{"formula": "Hf2MgLi2N4", "sg": "P63/mmc", "xc": "r2SCAN", "theoretical bandgap energy [eV]": 1.89}
{"formula": "Ir2Ni13O16", "sg": "R-3m", "xc": "r2SCAN+U", "theoretical bandgap energy [eV]": 1.90}
{"formula": "Bi3Sb3F22", "sg": "P1", "xc": "HSE06", "theoretical bandgap energy [eV]": 5.41}
{"formula": "NiPb15S32", "sg": "I4", "xc": "HSEsol", "theoretical bandgap energy [eV]": 0.71}
{"formula": "Ba3BiO5", "sg": "P21/c", "xc": "r2SCAN+rVV10", "theoretical bandgap energy [eV]": 0.39}
{"formula": "wurtzite magnesium telluride", "sg": "P63mc", "xc": "an optimally tuned hybrid with spin-orbit coupling", "theoretical bandgap energy [eV]": 4.18, "lab value": "band gap 3.49 eV (β, wurtzite, direct)"}
{"formula": "ZnMo10Ta5Ge5C12", "sg": "P31m", "xc": "r2SCAN", "theoretical bandgap energy [eV]": 0.00}
{"formula": "Be8CuAg15Ge8O32", "sg": "I-4", "xc": "HSE06", "theoretical bandgap energy [eV]": 1.40}
{"formula": "PtCu6O8", "sg": "C2/m", "xc": "HSE06", "theoretical bandgap energy [eV]": 0.95}
{"formula": "MgAu2GeS4", "sg": "I-42m", "xc": "HSE06", "theoretical bandgap energy [eV]": 0.92}
{"formula": "Na2KSb", "sg": "Fm-3m", "xc": "HSE06", "theoretical bandgap energy [eV]": 1.50, "lab value": "band gap 1.0 eV"}
{"formula": "SnS (stannous sulfide)", "sg": "P213", "xc": "DD-r2SCANH with spin-orbit coupling", "theoretical bandgap energy [eV]": 2.27, "lab value": "SnS (alpha-SnS, orthorhombic Pnma): band gap 1.05 eV"}
{"formula": "TiNb3N6", "sg": "P21/m", "xc": "r2SCAN", "theoretical bandgap energy [eV]": 0.00}
{"formula": "RbK2NaMg6Sn2O12", "sg": "C2/m", "xc": "HSE06", "theoretical bandgap energy [eV]": 4.66}
{"formula": "CuZr6Si8S4", "sg": "Cmcm", "xc": "r2SCAN", "theoretical bandgap energy [eV]": 0.00}
{"formula": "Ta2Ti2Al3La4Ba2CsO22", "sg": "P21/c", "xc": "HSE06", "theoretical bandgap energy [eV]": 3.64}